the lead tin oxide Pb₂SnO₄ (I4/mmm) (at 3 GPa) was studied in r2SCAN, where its electron band mass equals 0.41 m_e. C₆H₆In₂F₂O₄ (P1̄) was studied in r2SCAN+D4, where its volume per atom equals 11 Å³ per atom. Mg₂Pb₂SSe₃ (P4mm) was studied in BEEF-vdW, where its directionally averaged hole effective mass (harmonic mean) equals 0.339 m_e. Fe₃PtNi₂ intermetallic (Cmmm) was studied in SevenNet-0 (machine-learned potential), where its volume per atom equals 12 Å³ per atom. ZnPb₅Se₃Te₃ (P3m1) was studied in r2SCAN, where its directionally averaged hole effective mass (harmonic mean) equals 1.269 m_e. LaAuZn intermetallic (Pnma) was studied in PBEsol, where its volume per atom equals 22 Å³ per atom. C₂H₃P (Cmc2₁) (constrained to the C₂H₃As lattice) was studied in r2SCAN+rVV10, where its electron band mass equals 1.41 m_e. Within r2SCAN, the manganese gallium germanide Mn₅Ga₂Ge (I4̄m2) ((001) biaxial strain, ε = +1%) (remark: not the ground state) is found to have a density of states within about 0.4 eV of the Fermi energy of 0.691 states/eV per atom, a highest spin moment of any atom of 3.880 μ_B, a strain energy E_s of 0.823 meV atom⁻¹ and an average in-plane stress (tensile positive) of 0.983 GPa. CoSn₂ intermetallic (I4/mcm) was studied in vdW-DF2, where its density of states within about 0.2 eV of the Fermi energy equals 0.712 states/eV per atom. Within PBEsol, Co₃Cu₃Al₂ intermetallic (Amm2) ((001) biaxial strain, ε = -0.75%) is found to have a unit cell dimension a of 4.063 Å, a lattice constant b of 5.000 Å, a cell parameter along the c axis of 8.846 Å, a mass per unit volume of 7.788 g cm⁻³, an average nearest-neighbor distance of 2.483 Å and a minimum distance from Al to its nearest neighbors of 2.491 Å. Fe₂CoNi₅ intermetallic (Pmmm) (-1.2% strain applied along the [001] axis) was studied in PBEsol, where its unit cell dimension a equals 3.486 Å, its lattice constant b equals 3.538 Å, its cell parameter along the c axis equals 6.839 Å, its mass per unit volume equals 9.136 g cm⁻³, its average nearest-neighbor distance equals 2.438 Å and its minimum distance from Co to its nearest neighbors equals 2.429 Å. Measurements on NiLaO3 (R-3c) find a band gap of 0 eV (a metal, no gap). rhombohedral NiLaO₃ was studied in PBEsol+DMFT, where its calculated bandgap energy equals 0.0 eV. Within PET-OMat-S (machine-learned potential), CoFe intermetallic (P3̄m1) is found to have a C44 of 76.42 GPa, an isotropic Poisson ratio (VRH) of 0.287, a polycrystalline longitudinal sound velocity of 5.938 km/s, a transverse sound velocity v_t of the polycrystalline aggregate of 3.247 km/s and a Debye temperature from elastic constants of 478.8 K. As measured, ZnCu2GeSe4 (I-42m) at ambient pressure has a volume of 21.73 Å³/atom (diffraction). Within PBEsol, stannite-type ZnCu₂GeSe₄ (at 2 GPa) is found to have a volume per atom of 21 Å³ per atom. Within PBEsol, MgZrIrCo (P4/nmm) is found to have a net magnetization of 0.1 μB per atom. TaHfSi₂C₄ (P3m1) was studied in r2SCAN-L, where its density of states within about 0.2 eV of the Fermi energy equals 0.375 states/eV per atom. the potassium gold chloride KAuCl₄ (C2/c) was studied in TPSSh, where its calculated bandgap energy equals 2.8 eV. MgHgZn2TeSe3 (Cm) (-1.5% biaxial strain in the (001) plane) was studied in r2SCAN, where its calculated E_g^dir equals 1.277 eV. Within HSE06, Ti2MoGe2Si4 (C222) is found to have a calculated bandgap energy of 0.0 eV. Within PET-OMat-S (machine-learned potential), the uranium copper silicide UCu₂Si₂ (P4/nmm) (remark: without LO-TO splitting) is found to have a top zone-centre optical mode of 362 cm⁻¹. Within rVV10, GeSb (R3m) is found to have a bulk modulus B of 32 GPa. Experimentally, unstrained CrSi (P213) has a volume of 12.33 Å³/atom (diffraction). B20 CrSi (-4.5% strain applied along the [110] axis) was studied in BEEF-vdW, where its volume per atom equals 12 Å³ per atom. Within HSE06+D3(BJ), SnTaSTe3 (P3m1) is found to have a volume per atom of 25 Å³ per atom. Al₄ZnSb₄S (R3m) was studied in PBEsol, where its lowest zone-center optical phonon frequency (negative if imaginary) equals 36.85 cm⁻¹.